First-principles data

Compound & Symmetry & System & Method & Result & experiment \\
\hline
SrAg9Al2 & I4_1/amd & (310)-oriented surface & r²SCAN & surface energy 0.94 J/m² & - \\
LaVGe3 & P6_3/mmc & - & PBEsol & magnetic moment 0.00 μB per atom & - \\
Ti2VO5 & C2/c & - & derived from the RPA on the spins' coupling (on r²SCAN+U's orbitals) & lead of the best antiparallel order over parallel spins by the RPA 15 meV per magnetic atom & - \\
KBe4P3 & P4/mmm & - & LAK & density 2.22 g/cm³; energy above competing phases -38 meV/atom & - \\
gamma-eucryptite (LiAlSiO4) & - & - & r²SCAN & density 2.60 g/cm³; energy above competing phases 29 meV/atom; cohesive energy 6.04 eV/atom & LiAlSiO4 (α-eucryptite): density 2.67 g/cm³ \\
NiMnF6 & R-3 & - & r²SCAN+U & computed band gap 2.71 eV & - \\
Li2Cr4Si4O13 & P-1 & - & r²SCAN+U & volume 11.4 Å³ per atom & - \\
Mn3Sn(PO4)4 & Pm & - & r²SCAN+U & bulk modulus 46 GPa & - \\
KWSbO6 & Ima2 & - & HSE06 & computed band gap 4.45 eV & - \\
zeta-dimanganese nitride & Pbcn & - & r²SCAN+DMFT at 600 K & share of one kind of magnetic ion in the states at the poorer edge of the gap by DMFT 0.00 %; mean lasting moment of the Mn atoms by DMFT 3.23 μB & - \\
PbCl2-type BaBrCl & Pnma & - & r²SCAN+rVV10 & density 4.33 g/cm³; energy above competing phases 82 meV/atom; cohesive energy 4.42 eV/atom & BaBrCl (Pnma): density 4.5 g/cm³ (Eu-doped) \\
Ho2Th & P-3m1 & - & r²SCAN & volume 31.4 Å³ per atom & - \\
hexagonal magnesium boron nitride & - & - & AFQMC on cohesion (against r²SCAN) & correction by AFQMC to the cohesive energy -0.12 eV per atom & - \\
TbFeAl4 & Cmcm & spin-unpolarized & r²SCAN & volume 17.1 Å³ per atom & - \\
Bi2TiO5 & Cmc2_1 & - & r²SCAN+rVV10 & formation energy -2.12 eV per atom & - \\
Cd2Sn2As3P & C2 & - & HSE06 & magnetic moment 0.00 μB per atom & - \\
NaBeAsO4 & I-4 & - & r²SCAN & shear modulus 41 GPa; Young's modulus 102 GPa & - \\
Sc3IrC4 & C2/m & (001) surface & r²SCAN & surface energy 1.82 J/m² & - \\
CrIn4 & Im-3m & - & PBEsol+DMFT at 600 K with a fixed double counting & magnetic ions' share of the states at the poorer edge of the gap by DMFT, taken as 0 if there is no gap or a wide band sets it 0.00 % & - \\
LiY2GaO & P4/mmm & (211) surface & r²SCAN & surface energy 1.35 J/m² & - \\
Sr4N2IBr & R-3m & - & r²SCAN & volume 25.8 Å³ per atom & - \\
Fe7Ni5 & P4/mmm & double counting: fixed, bands: pbesol, kelvin: 600 & PBEsol+DMFT at 600 K with a fixed double counting, paramagnetic & paramagnet's gap by DMFT 0.0 eV; paramagnet's largest lasting local moment along one axis by DMFT 2.19 μB; largest instantaneous local moment along one axis by DMFT 2.57 μB & - \\
Zn3Al2Se6 & R3 & - & r²SCAN & shear modulus 26 GPa; Young's modulus 66 GPa & - \\
epsilon-FeSi & P213 & - & HSE06 & computed band gap 0.00 eV & band gap 0.07 eV (cubic B20, single crystal, 10 K, infrared reflectivity with Kramers-Kronig analysis) \\